Computed values

hybrid DFT (HSE06) run on ordered Sr₀.₅Ca₀.₅O in P3̄m1, 3/3 SL finished: hole effective mass m_h* harmonically averaged over directions = 1.051 m_0
optB86b-vdW run on Cr2Mn3In in P4/mmm finished: D(E) averaged from about 0.4 eV below to about 0.4 eV above E_F = 1.036 states/eV per atom
DFT (r2SCAN) run on SrNi₂Ge in R3̄m finished: volume = 19.0 Å^3/atom
rev-vdW-DF2 run on HfBiTe, two-dimensional structure, parallel bilayer, Te-on-Te stacking finished: D(E) averaged from about 0.2 eV below to about 0.2 eV above E_F = 0.452 states/eV per atom, bilayer binding energy = 0.440 J/m^2
DFT (PBEsol) run on MgPt₂In in P4/mmm finished: E_form = -0.67 eV/atom
DFT (r2SCAN) run on TiMgGa in P6₃/mmc finished: calculated energy band gap = 0.00 eV
revTPSS run on C15 NbCr₂ in Fd3̄m finished: E_form = -0.01 eV/atom [measured: formation enthalpy -20.9 kJ/mol (cubic, 298 K)]
DFT (PBEsol) run on HfNb₂ in Cmcm finished: D(E) averaged from about 0.4 eV below to about 0.4 eV above E_F = 1.338 states/eV per atom
DFT (PBEsol) run on Cs₂PdBiSb in C2/m, 2/2 SL finished: E_form = -0.45 eV/atom
DFT (PBEsol) run on MgAuB₄ in P6/mmm, 2/2 SL finished: D(E) averaged from about 0.4 eV below to about 0.4 eV above E_F = 0.280 states/eV per atom
PET-MAD-S 1.6 (machine-learned potential) run on YZn2AlGa in Pma2, 2 + 2 superlattice finished: polycrystalline shear modulus in the Voigt-Reuss-Hill approximation = 41.70 GPa, Hill-averaged Young's modulus = 106.7 GPa, Poisson's ratio (Voigt–Reuss–Hill average) = 0.279, isotropic aggregate V_P = 4.833 km/s, speed of sound (shear waves, polycrystal) = 2.676 km/s, Θ_D (elastic) = 338.4 K
DFT (PBEsol) run on Cu₄Ge₂TeSSe₄ in Cm, 2/2 SL finished: volume = 21.4 Å^3/atom
DFT (PBEsol) run on Ti4CO2N in P4/mmm, 1 + 1 superlattice finished: D(E) averaged from about 0.4 eV below to about 0.4 eV above E_F = 0.497 states/eV per atom
hybrid DFT (HSE06) run on Au2InSn in P-6m2, 3 + 3 superlattice finished: calculated energy band gap = 0.00 eV
MACE-MPA-0 (machine-learned potential) run on hexagonal lanthanum oxide finished: volume = 16.5 Å^3/atom [measured: La2O3 (Ia-3): volume 18.62 Å³/atom (diffraction)]
PET-OMat-S+D3(BJ) (machine-learned potential) run on Cs₂LuScTe₄ in R3̄m, 2/2 SL finished: E_form = -1.30 eV/atom
MACE-MPA-0 (machine-learned potential) run on ZrCu₂Ag₃ in Imm2 finished: bulk modulus B = 115 GPa
DFT (PBEsol) run on ordered Ti₃Ta₀.₅Nb₀.₅ in P2₁/m, 2/2 SL finished: D(E) averaged from about 0.4 eV below to about 0.4 eV above E_F = 1.333 states/eV per atom
hybrid DFT (HSE06) run on Ti₆NbMoCu₄ in Pmmm, 1/1 SL finished: calculated energy band gap = 0.00 eV
DFT (PBEsol) run on CuNiO2 in Pmmm, 3 + 3 superlattice finished: Θ_D (elastic) = 366.5 K
hybrid DFT (HSE06) run on BaCaCuZn₄Ge₃ in Pmm2, 1/1 SL finished: calculated energy band gap = 0.00 eV
PET-OMAD-S (machine-learned potential) run on Rb₂InGaAs₂H₂ in P3m1, 3/3 SL finished: volume = 24.2 Å^3/atom
PET-OMat-S (machine-learned potential) run on Ta₂Nb₅V₅ in P2/m, 1/1 SL finished: polycrystalline shear modulus in the Voigt-Reuss-Hill approximation = 17.96 GPa, Hill-averaged Young's modulus = 52.01 GPa, Poisson's ratio (Voigt–Reuss–Hill average) = 0.448, isotropic aggregate V_P = 4.569 km/s, speed of sound (shear waves, polycrystal) = 1.406 km/s, Θ_D (elastic) = 187.4 K
PET-OMat-S (machine-learned potential) run on α-diplatinum silicide finished: C44 = 54.15 GPa, Poisson's ratio (Voigt–Reuss–Hill average) = 0.369, isotropic aggregate V_P = 4.394 km/s, speed of sound (shear waves, polycrystal) = 2.002 km/s, Θ_D (elastic) = 268.1 K
BLYP run on NbNiPt in Pmmn, 2/2 SL finished: D(E) averaged from about 0.4 eV below to about 0.4 eV above E_F = 0.762 states/eV per atom
HISS run on NbMoS₄ in R3m, 2/2 SL finished: calculated energy band gap = 0.00 eV
hybrid DFT (HSE06) run on LaZrScSi in Amm2, 1/1 SL finished: calculated energy band gap = 0.00 eV
hybrid DFT (HSE06) run on ZrAuGa in P6₃/mmc finished: calculated energy band gap = 0.00 eV
DFT (LDA) run on MgCu₂SnS₄ in P4̄2m finished: E_form = -0.71 eV/atom
hybrid DFT (HSE06) run on wolframite-type manganese tungstate (remark: not the ground state) finished: calculated energy band gap = 3.08 eV
RPA@r²SCAN run on MgZr₂ in R3̄m finished: E_form = 0.03 eV/atom
r²SCAN+rVV10 run on tetragonal dichromium boride finished: E_form = -0.24 eV/atom